DFT results

Calculations on wolframite indium tantalate (P2/c, No. 13) with G0W0 with spin-orbit coupling yield a theoretical band gap of 5.75 eV.
With DFT-LDA, we obtain for the (123) surface of Cu5Au6 (Immm) a surface energy of 1.33 J/m².
With r²SCAN, we obtain for kotulskite (PdTe) (P63/mmc) a volume of 21.7 Å³ per atom. Measurements on it find a volume of 21.17 Å³/atom (diffraction).
Calculations on BaAl$_3$Si (I4mm, No. 107) with RPBE (remark: −1.52 eV on another face) yield an adsorption energy of O by RPBE of -1.925 eV.
Calculations on Na$_2$OsO$_5$ (P2$_1$/c, No. 14) with r²SCAN yield a bulk modulus of 37 GPa.
Calculations on a (100)-oriented surface of BiBO$_3$ (bismuth orthoborate) (P2$_1$/c, No. 14) with r2SCAN+rVV10 yield a semilocal electron affinity of 1.96 eV and a semilocal ionisation energy of 5.65 eV.
With r²SCAN, we obtain for Mg2GeO4 (Fd-3m) a bulk modulus of 177 GPa. Measurements on Mg2GeO4 (Fd-3m) find a bulk modulus of 179 GPa (spinel, single crystal, 298 K, adiabatic).
With r²SCAN, we obtain for the (021) Hf$_5$Zr$_3$N$_2$ surface (Ibam, No. 72) (remark: on (021), with the saddle 0.84 eV below the gas) a barrier to splitting gaseous H2O in r2SCAN of 0.00 eV.
With band alignment in G0W0 (on r2SCAN's bands), we obtain for a (0001)-oriented surface of Hg$_3$(BO$_3$)$_2$ (mercury(II) orthoborate) (R-3c, No. 167) an ionisation energy by G0W0 of 8.02 eV and an electron affinity by G0W0 at the most stable face of 3.42 eV.
With r²SCAN, we obtain for a neutral vacant carbon site (Va$_\text{C}$) in UHf$_4$C$_5$ (R-3m, No. 166) a change of the net moment by a vacancy of 1.62 μB.
With r²SCAN, we obtain for orthorhombic strontium uranate a volume of 14.9 Å³ per atom.
Calculations on Wadsley–Roth Nb$_9$VO$_{25}$ with HSE yield a theoretical band gap of 3.54 eV.
With r2SCAN+rVV10, we obtain for a neutral vacant tellurium site (Va$_\text{Te}$) in Zn$_3$Al$_2$Te$_6$ (R3, No. 146) (Te-rich) a formation energy of 2.47 eV.
Calculations on ZnAlAsS (Pca21) with HSE yield a volume of 21.4 Å³ per atom.
With r2SCAN+rVV10, we obtain for Ce2CoSb4 (P-4m2) a largest atomic moment of 1.46 μB, a magnetisation of 0.00 T, a size of the spin polarisation at Fermi level of 0.00 % and a lead of parallel spins over the best other order of -26 meV per magnetic atom.
Calculations on La$_3$Ga$_4$Ge$_4$ (Immm, No. 71) with r2SCAN+rVV10 yield a magnetic moment of 0.00 μB per atom.
Calculations on a neutral Sn vacancy in RbPtSn2 (Cmcm) with r2SCAN+rVV10 yield a change of the net moment by a vacancy of 0.00 μB.
Calculations on SnGe$_2$Si (I-42d, No. 122) with DD-r2SCANH with spin-orbit coupling yield a theoretical band gap of 0.82 eV.
With r²SCAN, we obtain for Cs$_2$Sn$_2$O$_3$ (I2$_1$3, No. 199) (remark: no self-trapped carrier was found) a hole self-trapping energy of 0.00 eV.
With r²SCAN, we obtain for SrCdSi$_2$P$_4$ (I-4, No. 82) a magnetic moment of 0.00 μB per atom.
With r²SCAN, we obtain for chalcopyrite TlCuS$_2$ a density of 6.19 g/cm³, an energy above competing phases of 1 meV/atom, a cohesive energy of 3.28 eV/atom and a states at Fermi level of 0.02 per eV per atom. When it is measured, the density is 6.32 g/cm³ (chalcopyrite).
Calculations on the (100) Hf$_4$Se surface (I-42d, No. 122) with r²SCAN yield a surface energy of 1.92 J/m².
Calculations on Sc$_4$BSe$_3$ (R-3m, No. 166) with r2SCAN+rVV10 yield a density of 4.67 g/cm³, an energy above competing phases of 140 meV/atom, a cohesive energy of 5.39 eV/atom and a states at Fermi level of 0.58 per eV per atom.
Calculations on 2H-tungsten disulfide (P6$_3$/mmc, No. 194) with perturbation theory for the dielectric response (r2SCAN) yield an electronic permittivity behind the polarons of 10.65.
Calculations on β-FeP4 (C2/c) with r²SCAN yield a shear modulus of 126 GPa and a Young's modulus of 294 GPa.
Calculations on Ti$_2$Ta$_3$Mo$_4$ (I4/mmm, No. 139) with r²SCAN yield a volume of 16.4 Å³ per atom.
Calculations on HgZn$_4$Se$_4$S (Imm2, No. 44) with r²SCAN yield an electronic permittivity by r2SCAN of 6.92.
With r2SCAN+rVV10, we obtain for AgAlSnTe$_4$ (I-4, No. 82) a bulk modulus of 30 GPa.
With r²SCAN, we obtain for Na2TiGeO5 (P4/nmm) a formation energy of -2.44 eV per atom.
Calculations on RbNd$_2$AgS$_4$ (Cmcm, No. 63) with r2SCAN+rVV10 yield a formation energy of -1.85 eV per atom.
With first-order quasi-harmonic phonons in HSE06 (with r2SCAN's k-mesh correction), we obtain for orthorhombic LaGaO3 (Pnma) a volume at 300 K with vibrations by HSE06 of 11.92 Å³ per atom and a share of the positive part of the expansion at 300 K that modes with a negative Grüneisen parameter cancel, by HSE06 of 0.00 %. In the lab, it shows a volume of 11.78 Å³/atom (diffraction).
With the study of doping limits (r2SCAN, against HSE06's band edges), we obtain for CaAl$_2$As$_2$O$_7$ (R-3c, No. 167) a p-type doping limit above the valence-band top of 1.24 eV and a n-type doping limit below the conduction-band bottom of 1.57 eV.